Computed values

According to HSE03, the (11-20) facet of Al2As5In3 in R3m (8.4 Å slab) has a calculated Eg of 1.64 eV.

According to PBEsol0, I4SSb4Se3 in Pm has a calculated Eg of 2.28 eV.

At the HSE06@PBE level, the (010) surface of SnSiO4 in P21/c (4.6 Å film) shows a calculated Eg of 3.74 eV.

At the PBE level, the (1 1 0) facet of Co2SiV in Fm-3m (6.0 Å slab) shows a calculated Eg of 0.00 eV.

According to PBE, a 2D slab of tetradymite-type Bi2Se2Te (1L) has a calculated Eg of 1.14 eV. When bulk Bi2Se2Te (alloy, R-3m) is measured, the band gap is 0.25 eV (ARPES at 10-80 K).

According to optB86b-vdW, the (11-20) facet of layered CoLiO2 (5.6 Å slab) has a calculated Eg of 0.00 eV.

According to PBE0@PBE, Ge2HfN8Si2Zr in Pm has a calculated Eg of 3.92 eV.

According to r²SCAN, GaIn3N3Sb in Pm has a calculated Eg of 0.00 eV.

At the HSE06@PBE level, GaIn2P3 in P1 shows a calculated Eg of 1.58 eV.

At the B3LYP level, the (11-20) facet of AsIn3P2 in P3m1 (4.3 Å slab) shows a calculated Eg of 2.73 eV.

According to r²SCAN, the (0 1 0) facet of As3Nb4P in Cm (5.1 Å slab) has a calculated Eg of 0.00 eV.

At the PBEsol level, AlGa5NP5 in Cm shows a calculated Eg of 0.19 eV.